Within TASK, spinel Zr$_{3}$N$_{4}$ is found to have a calculated energy gap of 1.37 eV. Measurements on Zr3N4 (cubic (c-Zr3N4), I-43d) find a band gap of 1.6 eV.

Within HSE06, AlNb2C2 [Immm] (on the lattice of ZrNb2C2) is found to have a calculated energy gap of 0.00 eV.

tetragonal Ni$_{3}$Sn intermetallic [No. 139] (-3% biaxial strain parallel to (110)) was studied in HISS, where its calculated energy gap equals 0.00 eV. When unstrained Ni3Sn (P63/mmc) is measured, the band gap is 0 eV (a metal, no gap).

monoclinic hafnium oxide HfO$_{2}$ [No. 12] was studied in r2SCAN, where its theoretical density equals 8.038 g/cm³, its average nearest-neighbor distance equals 1.991 Å, its lattice parameter a equals 13.13 Å, its cell length b equals 3.963 Å, its cell length c equals 6.994 Å and its interaxial angle β in the conventional cell equals 107.1 degrees. In the lab, HfO2 (tetragonal, P42/nmc) shows a density of 10010 kg/m³.

Within PBEsol, hexagonal potassium lead antimonide KPbSb [No. 186] (remark: without LO-TO splitting) is found to have a highest optical phonon frequency at Γ of 148 cm-1.

HfTaCd [P4/nmm] was studied in HSE06, where its calculated energy gap equals 0.00 eV.

Within r2SCAN+D3(BJ), monoclinic In$_{2}$Ga$_{2}$S$_{3}$Se [No. 8] is found to have a direction-averaged hole mass m$_{h}$ (harmonic mean) of 0.376 m0.

trigonal HfMoSi$_{2}$C$_{4}$ [No. 156] (+2% biaxial strain parallel to (0001)) was studied in HSE06, where its E$_{strained}$ − E$_{unstrained}$ equals 12.40 meV/atom and its mean in-plane stress σ$_{∥}$ (positive = tensile) equals 7.863 GPa.